First-principles data

With PBEsol, we obtain for CrB (Cmcm) a spin moment of Cr of 0.00 μB.
In experiments on MnS2 (Pa-3), the ordered moment is 5 μB (for Mn, 4.2 K). Calculations on hauerite (MnS2) (Pa-3) with PBE+U yield a spin moment of Mn of 4.45 μB.
Experimentally, MgCu2 (Fd-3m) has a volume of 14.42 Å³/atom (diffraction). With HSE06+D3, we obtain for MgCu2 (Fd-3m) a volume of 14 Å³ per atom.
With optB86b-vdW, we obtain for Rh2VSn (I4/mmm) a formation energy of -0.4 eV per atom.
With PBEsol, harmonic, on the crystal relaxed again in that, we obtain for pretulite (ScPO4) a highest phonon at Γ with LO-TO splitting of 1177 cm⁻¹.
Calculations on hexagonal Laves phase TaFe2 with r2SCAN+D3 yield a volume of 13 Å³ per atom.
In the lab, CaCO3 (Pnma) shows a volume of 11.35 Å³/atom (diffraction). With PBE, we obtain for aragonite CaCO3 (Pnma) a volume of 12 Å³ per atom.
With r2SCAN0, we obtain for wolframite-type MgMoO4 (P2/c) an electronic permittivity of 4.03.
In the lab, ZrSiS (P4/nmm) shows a highest zone-centre phonon of 347 cm⁻¹ (tetragonal PbFCl-type, single crystal, 300 K, Raman spectroscopy). With vdW-DF-cx, we obtain for ZrSiS (P4/nmm) (remark: without LO-TO splitting) a highest zone-center phonon of 355 cm⁻¹.
Calculations on LiGdF4 (I41/a) with optB88-vdW yield a volume of 13 Å³ per atom.
Calculations on spinel CdCr2Se4 (Fd-3m) with PBE+U yield an isotropic shear modulus of 24.1 GPa, an isotropic Young's modulus of 63.8 GPa, an isotropic Poisson's ratio of 0.325, an elastic constant C11 of 82.6 GPa, an elastic constant C12 of 49.9 GPa and an elastic constant C13 of 49.9 GPa.
As measured, La2O3 (P-3m1) has a cohesive energy of 7.04 eV per atom. Calculations on C-type La2O3 (at the r²SCAN equilibrium geometry) with diffusion Monte Carlo yield a cohesive energy of 7.20 eV per atom.
As measured, CuF2 (P21/c) has a = 3.302, b = 4.56, c = 5.352 Å (295 K, powder X-ray diffraction, on the paper's own axes). With optB88-vdW, we obtain for monoclinic CuF2 a lattice constant a of 3.363 Å, a lattice constant b of 4.582 Å, a lattice constant c of 5.352 Å and a cell angle β of 120.42 degrees.
In the lab, B6O (R-3m) shows a shear modulus of 206 GPa (polycrystal) and a Young's modulus of 484 GPa (polycrystal, 99% dense, pulse-echo ultrasound). Calculations on B6O (R-3m) with B3LYP yield an isotropic shear modulus of 224 GPa, an isotropic Young's modulus of 510 GPa, an isotropic Poisson's ratio of 0.137, an elastic constant C11 of 620 GPa, an elastic constant C12 of 119 GPa and an elastic constant C13 of 45.2 GPa.
As measured, Bi (R-3m) has a = 4.546, c = 11.862 Å (rhombohedral layered (hexagonal setting), single crystal, 300 K, X-ray diffraction). With BLYP, we obtain for rhombohedral Bi (R-3m) a lattice constant a of 4.633 Å and a lattice constant c of 13.793 Å.
Measurements on Cu2CdGeS4 (Pmn21) find a = 7.692, b = 6.555, c = 6.299 Å (diffraction, on the paper's own axes). With HSE06, we obtain for orthorhombic Cu2CdGeS4 a lattice constant a of 7.740 Å, a lattice constant b of 6.588 Å and a lattice constant c of 6.323 Å.